C4N6 (Cmce): theory against experiment

Volume. Calculations give 13.6 Å³/atom with r2SCAN+D3(BJ), 14.71 Å³/atom with DFT (r2SCAN), 13.45 Å³/atom with rVV10, 12.96 Å³/atom with vdW-DF3-opt1, 13.32 Å³/atom with r2SCAN+rVV10 and 14.29 Å³/atom with HSE06+D3(BJ). Experiment gives 14.21 Å³/atom (150 K, diffraction).